elpasolite AlNaRb2F6 (Fm-3m, no. 225), arsenic dopant on an aluminum site (AsAl), site fraction 1/4 by DD-PBE0 → calculated largest eigenvalue gap in the neighborhood of the Fermi level 9.445 eV, calculated E_gap (HOMO-LUMO) 9.445 eV
rhombohedral Al2B5N7 (R3m), Zn atom occupying a B lattice site (site 2 of 5), dopant: Zn, 20% by DD-PBE0 (remark: doubtful: the moment doesn't fit the electron count, so bands are partly filled on this k-mesh) → calculated largest eigenvalue gap in the neighborhood of the Fermi level 1.986 eV, calculated E_gap (HOMO-LUMO) 0.000 eV, total magnetic moment per cell 0.610 Bohr magnetons, max. atomic spin moment ms 0.455 Bohr magnetons
Sn4GeSi3 (Amm2, no. 38), neutral antisite germanium on the silicon sublattice (GeSi) (next to 2 Si and 2 Sn), 32-atom supercell by r2SCAN → calculated largest eigenvalue gap in the neighborhood of the Fermi level 0.212 eV, calculated E_gap (HOMO-LUMO) 0.212 eV
Bi3Sb3Se2Te7 (P1) by r2SCANh → calculated largest eigenvalue gap in the neighborhood of the Fermi level 0.900 eV, calculated E_gap (HOMO-LUMO) 0.900 eV
corundum-type Ga2O3, mercury dopant on a gallium site (HgGa), site fraction 1/16 by vdW-DF-cx → calculated largest eigenvalue gap in the neighborhood of the Fermi level 1.792 eV, calculated E_gap (HOMO-LUMO) 0.000 eV [experiment: undoped Ga2O3 (α, corundum, R-3c): band gap = 5.1 eV]
ZnCd2Mg3Se6 (P3m1, no. 156) by HSE06 → calculated largest eigenvalue gap in the neighborhood of the Fermi level 2.161 eV, calculated E_gap (HOMO-LUMO) 2.161 eV
MgP2 (Pna21) by PBEsol → calculated largest eigenvalue gap in the neighborhood of the Fermi level 1.210 eV, calculated E_gap (HOMO-LUMO) 1.210 eV
Li3CuCl4 (R3m) by RS-DDH → calculated largest eigenvalue gap in the neighborhood of the Fermi level 5.294 eV, calculated E_gap (HOMO-LUMO) 5.294 eV
AlBiAg2S4 (Pmn2_1, no. 31), phosphorus dopant on a sulfur site (PS) (site 1 of 3), with 12.5% phosphorus by PBEsol → calculated largest eigenvalue gap in the neighborhood of the Fermi level 0.907 eV, calculated E_gap (HOMO-LUMO) 0.000 eV
In5CuS4Se4 (P-42m, no. 111), neutral selenium vacancy defect (VSe), 28-atom supercell by HSE06 → calculated largest eigenvalue gap in the neighborhood of the Fermi level 1.385 eV, calculated E_gap (HOMO-LUMO) 1.385 eV [experiment: In5CuS4Se4 (phase not stated): band gap = 1.3 eV (film, spray-pyrolysed)]
CsH (P-6m2, no. 187), barium dopant on a cesium site (BaCs), site fraction 1/18 by HSE06 (remark: doubtful: the k-mesh, or the interpolation on it, may be too coarse) → calculated largest eigenvalue gap in the neighborhood of the Fermi level 3.202 eV, total magnetic moment per cell 1 Bohr magnetons, max. atomic spin moment ms 0.016 Bohr magnetons [experiment: CsH (Fm-3m): band gap = 4.4 eV (at zero pressure)]
β-Ga2Se3, bismuth dopant on a selenium site (BiSe) (site 2 of 3), site fraction 1/30 by r2SCAN → calculated largest eigenvalue gap in the neighborhood of the Fermi level 1.095 eV, calculated E_gap (HOMO-LUMO) 0.000 eV [experiment: undoped Ga2Se3 (Cc): band gap = 2.28 eV (optical absorption edge)]